First-principles data

PBEsol run on rock-salt NaBr (Fm-3m) finished: average volume per atom = 26.0 Å^3/atom [experiment: volume 26.65 Å³/atom (305 K, diffraction)]
r²SCAN run on InGa₄AlP₆ (P3m1), using the InGa₄AlAs₆ cell parameters finished: hole eff. mass (directional harmonic avg.) = 0.278 m_e
HSE06@PBE run on CdZn₅O₆ (P3m1), -1% isotropic strain within the (0001) plane finished: calculated band gap Eg = 1.70 eV
PBE+D2 run on Sn₆O (P3̄1c) finished: density of states within about 0.4 eV of the Fermi energy = 0.478 states/eV per atom
PBE run on perovskite potassium magnesium hydride, -0.75% isotropic strain within the (001) plane (remark: without LO-TO splitting) finished: highest Γ-point phonon frequency = 1191 1/cm
rev-vdW-DF2 run on manganese thiophosphate (C2/m), uniaxial [100] strain of -1.5% finished: a = 5.904 angstrom, unit cell dimension b = 10.45 angstrom, c-axis lattice parameter = 6.688 angstrom, density ρ = 3.061 g cm⁻³, average nearest-neighbour interatomic distance = 2.144 angstrom, shortest P–neighbor distance in the first coordination shell = 2.037 angstrom [experiment: MnPS3 (monoclinic layered, C2/m): a = 6.05, b = 10.52, c = 6.8 Å (powder, 300 K, diffraction, on the paper's own axes)]
PBE run on GaY₂As₃ (Cmcm), under an applied pressure of 6 GPa finished: average volume per atom = 25.6 Å^3/atom
PET-OMAD-S (machine-learned potential) run on Sr₃ZrSn₂O₉ (Cmmm), +1% isotropic strain within the (010) plane finished: average volume per atom = 13.8 Å^3/atom
HSE06@PBE run on CuPt-ordered GaAlAs2 (R3m) finished: calculated direct gap Eg,dir = 1.358 eV
PBEsol run on MgZn₂O₃ (P6₃mc), uniaxial [11̄00] strain of +0.8% finished: calculated direct gap Eg,dir = 1.276 eV [experiment: MgZn2O3 (alloy, P63mc): band gap 3.99 eV (film, optical transmission)]
PBE+D3(BJ) run on KLiH₂S₂ (P4̄m2) finished: average electron effective mass = 0.44 m_e
SevenNet-0+D3(BJ) (machine-learned potential) run on MgSiNSb (P3m1), uniaxial [0001] strain of +2% (remark: doubtful: it relaxed to a cell whose proportions differ from the given one's by over 8%; without LO-TO splitting) finished: highest Γ-point phonon frequency = 819 1/cm
PET-OMAD-S (machine-learned potential) run on Zn₄S₂SeTe (R3m) finished: C44 = 24.88 GPa
PBEsol run on ordered Hf₀.₄Ti₀.₆N (R3̄m), ε_biax = +2% in the (0001) plane, all other strains zero finished: density of states within about 0.2 eV of the Fermi energy = 0.414 states/eV per atom
PBEsol run on TiMoAl4 (Amm2), -1% biaxial strain in the (010) plane finished: density of states within about 0.2 eV of the Fermi energy = 0.669 states/eV per atom, strain-induced change in total energy = 1.990 meV/atom, average in-plane stress (σxx + σyy)/2 (tensile > 0) = -1.914 GPa
SevenNet-0 (machine-learned potential) run on SnSi₂O₆ (C2/c), -1% isotropic strain within the (100) plane finished: average volume per atom = 12.4 Å^3/atom
PET-OMat-S (machine-learned potential) run on MnNiF₄ (Cmmm) (remark: not the ground state) finished: lowest ω_opt(Γ) (< 0 if imaginary) = 53.64 1/cm
PET-OMat-S (machine-learned potential) run on In₂AlAs₃ (P3m1) finished: compression modulus = 53 GPa
revPBE run on PbGe₇ (P3m1) finished: density of states within about 0.2 eV of the Fermi energy = 0.136 states/eV per atom
LDA run on ordered W₀.₂₅Mo₀.₇₅N (P3m1) finished: density of states within about 0.4 eV of the Fermi energy = 0.386 states/eV per atom
PBE run on CeIrSi₃ (I4mm) finished: E_f = -0.83 eV per atom
EAM (force field) run on FePt₂Ni₉ (P4/mmm), uniaxial [001] strain of +1% finished: average volume per atom = 11.3 Å^3/atom
HSE06 run on Cs4BiNbCl12 (R-3m) finished: calculated direct gap Eg,dir = 1.390 eV
RPBE run on B2 HgMn finished: density of states within about 0.4 eV of the Fermi energy = 0.567 states/eV per atom, largest local spin magnetic moment μ_spin = 4.061 μB [experiment: ordered moment 3.7 μB (powder, for Mn, neutron diffraction)]